Calculated properties

| formula | symmetry | case | measured | method | remark | E_form [eV/atom] |
|---|---|---|---|---|---|---|
| Hf2ScLaO7 | C2, monoclinic | - | - | optB88-vdW | doubtful: it includes the strain energy of another functional's geometry | -3.7 |
| MnCdTe2 | Cm, monoclinic | - | - | MACE-MPA-0 (machine-learned potential) | - | -0.3 |
| ordered GeTe0.5Se0.5 | Pmc21, orthorhombic | - | - | rev-vdW-DF2 | - | -0.1 |
| InGa2As3 | P3m1 | - | - | PBEsol | - | -0.2 |
| Nb2CAs MAX phase | P63/mmc | - | - | MACE-MPA-0 (machine-learned potential) | - | -0.6 |
| Ge2BiSbTe5 | P1, triclinic | P1 atomic arrangement with 56% mixed pairs | - | LDA | doubtful: it includes the strain energy of another functional's geometry | -0.1 |
| Zn2Pb3S3Se2 | R3m, rhombohedral | - | - | revTPSS | doubtful: it includes the strain energy of another functional's geometry | -0.4 |
| ZrS2 | I41/amd, tetragonal | - | ZrS2 (P-3m1): formation enthalpy -138 kcal/mol (298 K) | PBE+D3(BJ) | - | -1.6 |
| Hf3SnSe2Te6 | P3m1, trigonal | - | - | vdW-DF2 | doubtful: it includes the strain energy of another functional's geometry | -0.5 |
| Sc2OSeTe | Cm | - | - | PBEsol | doubtful: the cells may differ in a second way, such as a distortion that only some of them made, so their differences needn't come from the stated change | -2.0 |
| GaScYN3 | Imm2, orthorhombic | - | - | MACE-MPA-0 (machine-learned potential) | - | -1.1 |
| Bi2P2Se3 | R-3m | - | - | PBEsol | - | 0.1 |
| Pb3C2Ge | P3m1 | - | - | r²SCAN | - | 1.1 |
| WSeTe | P-6m2, hexagonal | - | - | MS2 | doubtful: it includes the strain energy of another functional's geometry | -0.3 |
| Pt4MoNbSi6 | Pm, monoclinic | - | - | MACE-MPA-0 (machine-learned potential) | - | -0.6 |
| AlSc2As3 | P-6m2, hexagonal | - | - | PBE+rVV10L | doubtful: it includes the strain energy of another functional's geometry | -0.9 |
| InMn3C | Pm-3m, cubic | ferromagnetic order | - | PBE | doubtful: it includes the strain energy of another functional's geometry | 0.0 |
| rhombohedral perovskite CsGeI3 | - | - | - | PBEsol | - | -1.0 |
| NiIr2Ru | P3m1, trigonal | - | - | MACE-MPA-0 (machine-learned potential) | - | 0.1 |
| RuPbPAs | P3m1, trigonal | - | - | PBEsol | - | 0.1 |
| ordered Mg0.5Cd0.25Zn0.25S | Cm, monoclinic | - | - | PET-MAD-S 1.6 (machine-learned potential) | - | -1.3 |
| NaRhGe3 | I4mm | - | - | PBEsol | - | -0.2 |
| Co3Ru | Cmc21, orthorhombic | - | - | PBE | - | 0.1 |
| ordered Ta0.5Nb0.5P | P3m1, trigonal | - | - | PBEsol | - | -0.1 |
| Rb3Lu2P3 | R-3m | - | - | WC | doubtful: it includes the strain energy of another functional's geometry | -0.4 |
| AlC2N | Pmm2, orthorhombic | - | - | SCAN | doubtful: it includes the strain energy of another functional's geometry | 0.4 |
| ordered TiTa0.5Nb0.5O4 | Pnc2, orthorhombic | - | - | MACE-MPA-0 (machine-learned potential) | - | -3.0 |
| La2CuS4 | I4/mmm | - | - | PBE | doubtful: it includes the strain energy of another functional's geometry | -1.5 |
| ilmenite TiCdO3 | - | - | formation enthalpy -1231 kJ/mol (298 K, Barin's thermochemical tables) | r²SCAN | doubtful: it includes the strain energy of another functional's geometry | -2.6 |
| HfSi2 | P6/mmm, hexagonal | - | - | SCAN | - | -0.1 |
| VTiZrSi3 | Amm2, orthorhombic | - | - | PBEsol | - | -0.6 |
| ordered Cd2MnSe1.5Te1.5 | Pm, monoclinic | - | - | RPBE | doubtful: it includes the strain energy of another functional's geometry | -0.5 |